First-principles data

MoN (Pm3̄m, no. 221) by DFT-r2SCAN => cell volume per atom 11 A^3/atom [measured: MoN (P63mc): volume 10.01 Å³/atom (diffraction)]
Sc₂HfAu₃ (Cmmm, no. 65), non-spin-polarized by DFT-r2SCAN => cell volume per atom 19 A^3/atom
LuScTe₂ (P3̄m1, no. 164) by r2SCAN+rVV10 => cell volume per atom 26 A^3/atom
NdScTe₂ (R3̄m, no. 166) by DFT-r2SCAN => cell volume per atom 29 A^3/atom
Gd₄Al₄O₁₁ (Pm, no. 6) by DFT-r2SCAN => cell volume per atom 11 A^3/atom
cubic Y₂O₃ (Ia3̄, no. 206) by DFT-r2SCAN => cell volume per atom 15 A^3/atom [measured: volume 14.89 Å³/atom (diffraction)]
AcOI (Imm2, no. 44) by r2SCAN+rVV10 => cell volume per atom 28 A^3/atom
GeAs2Te4 (C2/m) by r2SCAN+rVV10 => cell volume per atom 29 A^3/atom
Be₂VN₃ (Cmc2₁, no. 36) by HSEsol => cell volume per atom 8 A^3/atom
Sc₈ZrN₆ (R3̄, no. 148) by DFT-r2SCAN => cell volume per atom 14 A^3/atom
Hf₂MoC₂N (P6₃/mmc, no. 194) by DFT-r2SCAN => cell volume per atom 11 A^3/atom
zinc-blende RuC by r2SCAN+rVV10 => cell volume per atom 12 A^3/atom
Sc₂B₂N (R3̄m, no. 166) by DFT-r2SCAN => cell volume per atom 11 A^3/atom
CdSnBi2 (P-4m2) by r2SCAN+rVV10 => cell volume per atom 30 A^3/atom
GeSiAs2 (Pnma) by r2SCAN+rVV10 => cell volume per atom 24 A^3/atom
Ni₂(PO₄)F (P2₁/c, no. 14) by DFT-r2SCAN => cell volume per atom 12 A^3/atom
Zn₂SiO₄-III by DFT-r2SCAN => cell volume per atom 12 A^3/atom [measured: Zn2SiO4 (R-3): volume 12.52 Å³/atom (diffraction)]
Sr₁₀Au₅Bi₂Sb₃ (I4/mmm, no. 139) by r2SCAN+rVV10 => cell volume per atom 30 A^3/atom
Ag₂MgSiO₄ (I4̄, no. 82) by DFT-r2SCAN => cell volume per atom 13 A^3/atom
Mg₃AlHfTi₃N₈ (R3̄m, no. 166) by DFT-PBEsol => cell volume per atom 10 A^3/atom
Ba₂LaAuO₄(O₂) (Pmc2₁, no. 26) by DFT-r2SCAN => cell volume per atom 17 A^3/atom
Sr2CdBiAs (Cmc21) by r2SCAN+rVV10 => cell volume per atom 31 A^3/atom
Ta₄Ge₄As₃Se (P4mm, no. 99) by DFT-r2SCAN => cell volume per atom 17 A^3/atom
Co2Pt3O8 (P4332) by r2SCAN+U => cell volume per atom 12 A^3/atom
Bi₂Co₃O₉ (I23, no. 197) by DFT-r2SCAN => cell volume per atom 12 A^3/atom
Ti₃Rh₅B₂ (P4/mbm, no. 127) by DFT-r2SCAN => cell volume per atom 13 A^3/atom
NaTi₂BrCl₈ (C2/c, no. 15) by r2SCAN+U+rVV10 => cell volume per atom 25 A^3/atom
alpha-Bi₂O₃ by r2SCANh => cell volume per atom 17 A^3/atom [measured: volume 16.51 Å³/atom (diffraction)]
MgTeS₃ (R3c, no. 161) by r2SCAN+rVV10 => cell volume per atom 23 A^3/atom
Sc₂WO₆ (Pbcn, no. 60) by r2SCANh => cell volume per atom 11 A^3/atom
CsKSb (Pnma, no. 62) by r2SCAN+rVV10 => cell volume per atom 41 A^3/atom
LiInTi2O6 (R32) by DFT-r2SCAN => cell volume per atom 11 A^3/atom